Computed values

HSE06+D3 gives C₆H₄F₈N₂O₆ in P-1 (under 2 GPa pressure) an atomic volume of 9.6 A^3/atom. Experiment gives C6H4F8N2O6 (P-1) at ambient pressure a volume of 11.69 Å³/atom (293 K, diffraction).
rSCAN gives brannerite-type zinc metavanadate (remark: doubtful: it includes the strain energy of another functional's geometry) an enthalpy of formation of -2.37 eV per atom.
DFT (PBEsol) gives Co₂Pt₂Mo₃Ta in Fmm2 an atomic volume of 14.0 A^3/atom.
DFT (PBEsol) predicts that Tl₂S (thallium(I) sulfide) in C2/m has an enthalpy of formation of -0.26 eV per atom. As measured, Tl2S (R-3) has a formation enthalpy of -97.1 kJ/mol (298 K).
DFT (r2SCAN) gives Au₈Pd in I4/mmm a length of lattice vector a of 8.685 Å, a cell parameter along the c axis of 4.113 Å, a volumetric mass density of 18.01 g/cc and a nearest-neighbor distance averaged over all atoms of 2.872 Å.
DFT (r2SCAN) predicts that SnTi₃O₈ in P2 (uniaxial strain ∥ [100]: -0.75%) has an atomic volume of 10.7 A^3/atom.
r²SCAN+D3(BJ) gives Zn₃Pt₃Sc₂Zr in Amm2 an atomic volume of 17.0 A^3/atom.
rev-vdW-DF2 predicts that Mo₂TiS₈ in C2/m has an average DOS within approximately ±0.4 eV of the Fermi level of 0.512 states/eV per atom.